Simulation summary

Compound  Space group  Case  Theory  Remark  Result  expt.
Ca3Pd2  Immm  -  HSE06 hybrid DFT  -  lowest zone-center optical phonon frequency (negative if imaginary) 57.41 cm^-1  -
orthorhombic Nb₃B₄ (niobium boride)  #71  -2.4% biaxial strain parallel to (100)  optB88-vdW  -  density of states within about 0.2 eV of the Fermi energy 0.285 states/eV per atom; strain energy 23.31 meV per atom; direction-averaged in-plane stress σ_ip (positive for tension) -15.49 GPa  -
tetragonal Nb-Ni compound NbNi₄  #87  -  optB86b-vdW  -  calculated band gap 0.00 eV  -
trigonal HfSTe  #164  -  SOGGA  -  density of states within about 0.2 eV of the Fermi energy 0.297 states/eV per atom  -
cubic Mg-Au-Sn compound MgAuSn  #216  in the unit cell of MgCuSn  r2SCAN meta-GGA  -  resistivity ρ at 300 K 5.1 uOhm cm  -
tetragonal Ta-V-Pt-Al compound TaVPt₂Al₂  #115  -  DFT-LDA  without LO-TO splitting  top zone-centre optical mode 346 cm^-1  -
tetragonal Zr-Fe-Ni compound Zr₈Fe₃Ni  #89  -  EAM (force field)  doubtful: it relaxed to a cell whose proportions differ from the given one's by over 8%  atomic volume 18.0 Å³/atom  -
rock-salt ScSe  Fm-3m  +0.75% biaxial strain in the (110) plane  DFT-LDA  without LO-TO splitting  top zone-centre optical mode 258 cm^-1  -
MgWO4  Cmcm  -  r2SCAN meta-GGA  -  atomic volume 13.2 Å³/atom  MgWO4 (P2/c): volume = 10.98 Å³/atom (diffraction)
orthorhombic Cu₂ZnGeS₂Te₂  #42  at a pressure of 4 GPa  DFT (PBEsol)  -  calculated band gap 0.00 eV  -
monoclinic Ti-Ta-Mo compound TiTa₄Mo  #12  +1.5% strain along [100], no Poisson relaxation  EAM (force field)  -  strain energy 3.210 meV per atom; tension-positive uniaxial stress 3.885 GPa  -
tetragonal Ba₂ZnO₂ClBr  #107  -  r²SCAN+D3(BJ)-ATM  -  ΔE_f -2.53 eV/atom  -
cubic Mn-Rh-In compound Mn₂RhIn  #216  -  r2SCAN meta-GGA  not the ground state  ΔE_f -0.31 eV/atom  -
NaMgRhH6  F-43m  -  mBEEF  -  atomic volume 8.8 Å³/atom  -
delafossite YCuO2  R-3m  -  DFT (PBEsol)  -  atomic volume 15.1 Å³/atom  -
orthorhombic In₂TaAsO₈  #65  -  r2SCAN meta-GGA  -  calculated density 7.293 g/cm³; average nearest-neighbor distance 1.915 angstrom; unit-cell edge length a 6.592 angstrom; cell length b 6.844 angstrom; lattice parameter c 6.192 angstrom; ⟨d_NN⟩ (In site, 6-fold coordination) 2.141 angstrom  -